Calculated properties

Ge4SSe3 [Pm], -3% biaxial strain in the (001) plane by LDA → E(ε) − E(0) 14.76 meV/atom, average in-plane stress (tensile positive) -3.670 GPa
WP [F-43m, #216], P = 10 GPa by PET-OMat-S (machine-learned potential) → mean atomic volume 18.8 Å³ per atom; vs observed: WP (Pnma) at ambient pressure: volume = 14.39 Å³/atom (diffraction)
fluorite-type Al2Cu, biaxial ε∥ = +1.5%, (001) plane by EAM (force field) (remark: without LO-TO splitting) → highest phonon wavenumber at q = 0 (without LO–TO splitting) 320 cm^-1
LaFe2P2 [I4/mmm, #139] by PBEsol → mean atomic volume 15.3 Å³ per atom
NaCu3O2 [R-3m, #166], P = 10 GPa by TPSS → mean atomic volume 13.3 Å³ per atom
shandite Ni3Sn2S2 by PET-MAD-S 1.6 (machine-learned potential) → mean atomic volume 16.4 Å³ per atom; vs observed: volume = 16.19 Å³/atom (diffraction)
NaTiNI [R3m, #160] by revPBE → formation energy -0.84 eV/atom
collapsed tetragonal CaFe2As2, biaxial ε∥ = -0.8%, (110) plane by WC → DOS within ~0.2 eV of EF 0.485 states/eV per atom
Sn2PtS3Se3 [Cm, #8], biaxial ε∥ = +0.8%, (001) plane by r²SCAN+rVV10 → E(ε) − E(0) 1.435 meV/atom, average in-plane stress (tensile positive) 1.233 GPa
ordered WS1.5Se0.5 [P-3m1, #164], biaxial ε∥ = +2.4%, (0001) plane by GFN1-xTB (tight binding) → mean atomic volume 18.2 Å³ per atom
Sb2SSeTe [R3m, #160], biaxial ε∥ = +1.5%, (0001) plane by PBE+D3(BJ) → E(ε) − E(0) 3.208 meV/atom, average in-plane stress (tensile positive) 1.278 GPa
Sn3Si5 [P3m1] by PET-MAD-S 1.6 (machine-learned potential) → mean atomic volume 25.1 Å³ per atom